Within r²SCAN, interstitial Li in Ti3SnO8 (space group P2/m) (remark: may include the filling of a band) is found to have a binding energy (BE) of one additional Li atom of 1.26 eV and an insertion voltage for a single Li atom of 1.26 V.
Within r²SCAN, Ti2ZnO (space group Cmcm, no. 63) is found to have a volume per atom of 12.5 Å^3/atom.
Within r2SCAN+U, BaCu2O2 (space group I4_1/amd, no. 141) is found to have a formation energy from the elements of -1.57 eV/atom.
The (110) face of CaCr4C4 (space group I4/m, no. 87) was studied in r²SCAN, where its surface formation energy equals 1.83 J/m².
Na3BiZn2O6 (space group C2/m, no. 12) was studied in r²SCAN, where its modulus of rigidity equals 57 GPa and its Young's modulus (Y) equals 146 GPa.
Within r²SCAN, the (11-2) face of TiTaMo (space group C2/m, no. 12) is found to have an E_vac − EF of 4.60 eV.
Within r²SCAN, the neutral Cu vacancy (V_Cu) in Cu4ZrS4 (space group I-42m, no. 121) (Cu-rich) is found to have an energy of formation of 0.38 eV.
NdGa3(BO3)4 (space group R32) was studied in the study of doping limits (r2SCAN, against HSE06's band edges), where its n-type doping limit below the CBM equals 1.87 eV.
EuC2 (space group I4/mmm, no. 139) was studied in r²SCAN, where its net spin moment equals 0.00 μB per atom. Experiment gives EuC2 (I4/mmm) a saturation moment per atom of 2.333 μB (magnetization).
The (301) face of orthorhombic LiMgN was studied in r²SCAN (remark: may be polar), where its surface formation energy equals 1.21 J/m².
Within r2SCANh, Mg2HgZnS4 (space group I-42m, no. 121) is found to have a formation energy from the elements of -1.15 eV/atom.
Pt3Sn2Sb4 (space group Pbca, no. 61) was studied in r²SCAN, where its modulus of rigidity equals 29 GPa and its Young's modulus (Y) equals 81 GPa.
A neutral O vacancy in KNaLaNbO5 (space group P4/nmm) (O-rich) was studied in r²SCAN, where its energy of formation equals 5.78 eV.
The (10-11) face of hexagonal NbB2 was studied in BEEF-vdW, on RPBE's structures, where its CO adsorption energy (BEEF-vdW) equals -1.18 eV.
Within the study of a defect in DD-RSH-CAM (with r2SCAN+rVV10's lattice and size correction), H in an interstitial position (H_i) in monoclinic As2Se3 is found to have a defect acceptor level above the VBM (DD-RSH-CAM) of 1.29 eV, a deepest defect level from the nearest band edge (DD-RSH-CAM) of 0.96 eV, a depth of the hydrogen interstitial donor level below the conduction band edge, from DD-RSH-CAM of 0.96 eV and a formation energy of interstitial H⁺ with the Fermi level at the valence band maximum (DD-RSH-CAM, H2 gas reference) of 0.32 eV.
FeCo4 (space group R-3m) was studied in r²SCAN, where its max. atomic moment equals 2.98 μ_B, its volume magnetization μ0M equals 2.20 T, its magnitude of the spin polarisation P at the Fermi energy equals 64 % and its E(lowest non-FM order) − E(FM) equals 231 meV per magnetic atom. Experiment gives Fe0.2Co0.8 (alloy) a saturation moment per atom of 1.95 μB.
Within r2SCAN+rVV10, TiS3 (space group P2_1/m, no. 11) is found to have a bulk modulus K of 44 GPa.
Within r²SCAN, the neutral O vacancy (V_O) in BaMn2Ru4O11 (space group P6_3mc, no. 186) (O-rich) is found to have an energy of formation of 2.78 eV.
Within r²SCAN, BiTi2O6 (space group P-31m, no. 162) is found to have a crystallographic density Dx of 6.25 g/cc, a decomposition energy (negative if stable) of 235 meV/atom and a cohesive energy of 5.55 eV/atom.
Within HSE06+D3, GeAs (space group C2/m) is found to have a calculated energy band gap of 0.73 eV. When it is measured, the band gap is 0.8 eV (monoclinic layered, single crystal, 77 K, scanning tunnelling spectroscopy).
Within r²SCAN, Fe5Ga3 (space group Cmmm) is found to have a volume per atom of 12.7 Å^3/atom.
Within r2SCAN+U, Sr2GdMoO6 (space group P2_1/c, no. 14) (remark: the magnetic order is undecided) is found to have a net spin moment of 0.60 μB per atom.
Within HSE06, Mn16PtCr7O32 (space group P-1, no. 2) (remark: the magnetic order is undecided) is found to have a max. atomic moment of 4.04 μ_B, a volume magnetization μ0M of 0.08 T and an E(lowest non-FM order) − E(FM) of -43 meV per magnetic atom.
Within r2SCAN+rVV10, Cd31Be8TaTe40 (space group P1, no. 1) is found to have a formation energy from the elements of -0.45 eV/atom.